First-principles data

[HSE06] Ca2AlF8, thin film exposing the (100) face, roughly 13 angstroms thick, using the ordered phase's crystallographic axes, outermost calcium atoms replaced by strontium: work function = 7.97 eV
[HSE06] NiCu2Al (100) surface (#119), 5.4 Å thin film: work function = 4.45 eV
[PBEsol] TiMo (010) surface (#59), 7.9 Å thin film: work function = 3.62 eV
[r2SCAN] Ta10W (100) surface (#12), 11.7 Å thin film: work function = 3.58 eV
[PBEsol] TiNbSb (100) surface (#129), 8.8 Å thin film: work function = 3.81 eV
[PBEsol] TaW2Mo8 (001) surface (#12), 11.9 Å thin film: work function = 4.05 eV
[r2SCAN] PtPd8Sn2 (001) surface (#71), 11.8 Å thin film: work function = 4.82 eV
[r²SCAN+rVV10] Y3Sc7 (010) surface (#12), 9.4 Å thin film: work function = 2.88 eV
[r2SCAN] pentamagnesium digallide (001) surface (#15), 6.8 Å thin film: work function = 3.87 eV
[r2SCAN] Mg3TiRh4 (10-10) surface (#166), 3.8 Å thin film: work function = 3.99 eV
[HSE06] MoCr4 (100) surface (#87), 6.5 Å thin film: work function = 4.48 eV
[PBEsol] NbWGe4 (110) surface (#12), 9.3 Å thin film: work function = 4.84 eV
[LDA] ordered Zr0.8Ti0.2Zn (110) surface (#123), 9.2 Å thin film: work function = 4.24 eV
[r²SCAN+rVV10] B1 tantalum carbide (001) surface, 8.9 Å thin film: work function = 3.54 eV; vs observed: work function 4.3 eV ((001) face, experiment quoted from Aizawa)
[r²SCAN+rVV10] Co2ZnAl3 (110) surface (#123), 6.1 Å thin film: work function = 4.68 eV
[HSE12s] Fe2Co (110) surface (#139), 7.9 Å thin film (remark: doubtful: the cells may be in different spin or electronic states, so their differences needn't come from the stated change): work function = 4.44 eV